DFT results

In experiments on unstrained KNbO3 (P4mm), the volume is 12.98 Å³/atom (diffraction).
Q: What does r2SCAN give for KNbO3 (space group Pm-3m) (-0.5% uniaxial strain along [001])?
A: The volume per atom is 13 Å³ per atom.